First-principles data

Formula & Symmetry & System & Theory & Remark & Result & experiment \\
\hline
trigonal GaTeSiAs & P3m1, No. 156 & - & SevenNet-0+D3(BJ) (machine-learned potential) & doubtful: it relaxed to a cell whose proportions differ from the given one's by over 8% & E$_f$ -0.14 eV atom⁻¹ & - \\
2H-WS$_2$ & P6$_3$/mmc, No. 194 & Rh-for-W substitution, 1-in-8 replacement & DD-RSH-CAM & doubtful & computed largest eigenvalue gap in the neighborhood of the Fermi level 0.239 eV; computed HOMO-LUMO gap 0.000 eV; total magnetic moment per cell 1.003 μ_B; largest local spin magnetic moment μ$_{spin}$ 0.388 μ_B & undoped WS2 (P63/mmc): band gap 1.49 eV (scanning tunnelling spectroscopy) \\
orthorhombic ordered ZnS$_{0.25}$Se$_{0.75}$ & Amm2, No. 38 & Te-for-S substitution, dopant: Te, 25% & MN15 & - & computed largest eigenvalue gap in the neighborhood of the Fermi level 3.559 eV; computed HOMO-LUMO gap 3.559 eV & - \\
Tl2PtCl6 (thallium hexachloroplatinate) & Fm-3m, no. 225 & - & r2SCAN meta-GGA & - & computed E$_g$^dir 1.879 eV & - \\